Calculated properties

PBEsol run on orthorhombic YScInN3 in Imm2, #44, -0.75% uniaxial strain along [001] finished: lattice constant a = 3.313 Å, lattice constant b = 4.707 Å, lattice constant c = 9.749 Å, density = 6.350 g/cm³, mean distance to the nearest neighbour = 2.280 Å, shortest distance from Sc to its first shell of neighbours = 2.241 Å
r²SCAN run on orthorhombic Ca2Ir2Al in Immm, #71 finished: lattice constant a = 3.962 Å, lattice constant b = 5.702 Å, lattice constant c = 9.072 Å, density = 7.966 g/cm³, mean distance to the nearest neighbour = 2.712 Å
HSE06 run on β-WO3 in Pbcn, #60, -3% biaxial strain in the (001) plane finished: lattice constant a = 7.323 Å, lattice constant b = 7.496 Å, lattice constant c = 7.798 Å, density = 7.195 g/cm³, mean distance to the nearest neighbour = 1.783 Å, shortest distance from W to its first shell of neighbours = 1.743 Å [measured: unstrained WO3 (orthorhombic, Pbcn): density 7160 kg/m³ (298 K)]
HSE06+D3 run on trigonal ordered Mo0.5W0.5S1.75Te0.25 in P3m1, #156, -0.8% uniaxial strain along [11-20] finished: lattice constant a = 3.177 Å, lattice constant c = 25.52 Å, density = 6.821 g/cm³, mean distance to the nearest neighbour = 2.411 Å, shortest distance from Mo to its first shell of neighbours = 2.370 Å, longest distance from Mo to its first shell of neighbours = 2.673 Å
HSE06+D3 run on monoclinic C6F4I2 in P2_1/c, #14, at 0.5 GPa finished: lattice constant a = 7.981 Å, lattice constant b = 5.970 Å, lattice constant c = 9.058 Å, density = 3.145 g/cm³, mean distance to the nearest neighbour = 1.465 Å, shortest distance from C to its first shell of neighbours = 1.336 Å [measured: C6F4I2 (P21/c): a = 6.219, b = 11.617, c = 5.788 Å (180 K, X-ray diffraction, on the paper's own axes)]
r2SCAN+D3(BJ) run on C4H9PO4S in Pc, +2% uniaxial strain along [001] finished: lattice constant a = 7.115 Å, lattice constant b = 5.042 Å, lattice constant c = 13.31 Å, density = 1.504 g/cm³, mean distance to the nearest neighbour = 1.246 Å, shortest distance from S to its first shell of neighbours = 1.798 Å
HSE06 run on rhombohedral CsOsBr6 in R-3m, #166, at 4 GPa finished: lattice constant a = 6.834 Å, lattice constant c = 18.44 Å, density = 5.362 g/cm³, mean distance to the nearest neighbour = 2.602 Å, shortest distance from Cs to its first shell of neighbours = 3.806 Å, longest distance from Cs to its first shell of neighbours = 3.806 Å
r²SCAN run on tetragonal PdAuIn in I4mm, #107, -1.5% uniaxial strain along [001] finished: lattice constant a = 3.496 Å, lattice constant c = 8.699 Å, density = 13.06 g/cm³, mean distance to the nearest neighbour = 2.841 Å, shortest distance from Au to its first shell of neighbours = 2.861 Å, longest distance from Au to its first shell of neighbours = 2.886 Å
r²SCAN run on rhombohedral ordered SnS0.4Se0.2Te0.4 in R-3m, #166, +1.6% biaxial strain in the (0001) plane finished: lattice constant a = 4.373 Å, lattice constant c = 51.51 Å, density = 5.792 g/cm³, mean distance to the nearest neighbour = 3.020 Å, shortest distance from Sn to its first shell of neighbours = 2.953 Å, longest distance from Sn to its first shell of neighbours = 3.168 Å
PBEsol run on cubic ordered NbW0.5Mo0.5 in Fm-3m, #225 finished: lattice constant a = 6.399 Å, density = 11.80 g/cm³, mean distance to the nearest neighbour = 2.771 Å
r²SCAN run on orthorhombic Hf2ZrCo in Cmc2_1, #36, -0.8% uniaxial strain along [100] finished: lattice constant a = 3.171 Å, lattice constant b = 10.74 Å, lattice constant c = 9.036 Å, density = 10.94 g/cm³, mean distance to the nearest neighbour = 2.561 Å, shortest distance from Zr to its first shell of neighbours = 2.556 Å
HSE06 run on MgCd2Zn3S6 in P3m1, P3m1 order with 14% unlike pairs finished: lattice constant a = 3.953 Å, lattice constant c = 19.55 Å, density = 4.003 g/cm³, mean distance to the nearest neighbour = 2.399 Å
HSE06+D3 run on In3Al3Se2Te4 in Cm, -1% biaxial strain in the (001) plane finished: lattice constant a = 18.68 Å, lattice constant b = 4.013 Å, lattice constant c = 10.59 Å, density = 4.754 g/cm³, mean distance to the nearest neighbour = 2.623 Å, shortest distance from Al to its first shell of neighbours = 2.489 Å
r²SCAN run on tetragonal Y4Rh3Pt in P4/mmm, #123, +2% biaxial strain in the (110) plane finished: lattice constant a = 4.846 Å, lattice constant c = 7.043 Å, density = 8.635 g/cm³, mean distance to the nearest neighbour = 2.992 Å, shortest distance from Y to its first shell of neighbours = 2.988 Å, longest distance from Y to its first shell of neighbours = 3.003 Å
r²SCAN run on tetragonal HfNi8 in I4/mmm, #139 finished: lattice constant a = 7.595 Å, lattice constant c = 3.578 Å, density = 10.43 g/cm³, mean distance to the nearest neighbour = 2.447 Å
r²SCAN run on CdMoF6 in R-3, -0.8% biaxial strain in the (0001) plane finished: lattice constant a = 5.178 Å, lattice constant c = 15.08 Å, density = 4.585 g/cm³, mean distance to the nearest neighbour = 1.994 Å, shortest distance from Mo to its first shell of neighbours = 1.960 Å, longest distance from Mo to its first shell of neighbours = 1.960 Å
r2SCAN+rVV10 run on orthorhombic InB3N2P2 in Pmm2, #25, +3% biaxial strain in the (010) plane finished: lattice constant a = 3.156 Å, lattice constant b = 6.648 Å, lattice constant c = 5.674 Å, density = 3.309 g/cm³, mean distance to the nearest neighbour = 1.756 Å, shortest distance from N to its first shell of neighbours = 1.413 Å
HSE06+D3 run on tetragonal CBr4 in I-42m, #121, at 3 GPa finished: lattice constant a = 5.314 Å, lattice constant c = 8.945 Å, density = 4.360 g/cm³, mean distance to the nearest neighbour = 1.922 Å, shortest distance from Br to its first shell of neighbours = 1.922 Å, longest distance from Br to its first shell of neighbours = 1.922 Å [measured: CBr4 (C2/c) at ambient pressure: density 3.42 g/cm³]
r²SCAN run on monoclinic Ni8As2P in C2/m, #12, -1.6% biaxial strain in the (001) plane finished: lattice constant a = 12.57 Å, lattice constant b = 3.694 Å, lattice constant c = 5.827 Å, density = 8.748 g/cm³, mean distance to the nearest neighbour = 2.282 Å, shortest distance from P to its first shell of neighbours = 2.219 Å
r²SCAN run on tetragonal VO in I-4m2, #119 (remark: doubtful) finished: lattice constant a = 3.106 Å, lattice constant c = 4.863 Å
r²SCAN run on SrCu2GeS4 in P3221 finished: lattice constant a = 6.138 Å, lattice constant c = 15.21 Å, density = 4.173 g/cm³, mean distance to the nearest neighbour = 2.354 Å [measured: SrCu2GeS4 (trigonal): density 4.12 g/cm³ (from lattice parameters, X-ray)]
PBEsol run on cubic UNi4Al in F-43m, #216 finished: lattice constant a = 6.788 Å, density = 10.62 g/cm³, mean distance to the nearest neighbour = 2.522 Å [measured: a = 6.81 Å (UNi5 type (AuBe5 type), cubic, X-ray diffraction)]
HSE06 run on rhombohedral ordered CdS0.2Se0.2Te0.6 in R3m, #160 finished: lattice constant a = 4.485 Å, lattice constant c = 55.02 Å, density = 5.489 g/cm³, mean distance to the nearest neighbour = 2.709 Å, shortest distance from Te to its first shell of neighbours = 2.797 Å, longest distance from Te to its first shell of neighbours = 2.837 Å
HSE06 run on orthorhombic Mg2AlSbN4 in Pmn2_1, #31, -1.5% uniaxial strain along [001] finished: lattice constant a = 6.500 Å, lattice constant b = 5.864 Å, lattice constant c = 5.197 Å, density = 4.248 g/cm³, mean distance to the nearest neighbour = 1.941 Å, shortest distance from Mg to its first shell of neighbours = 2.050 Å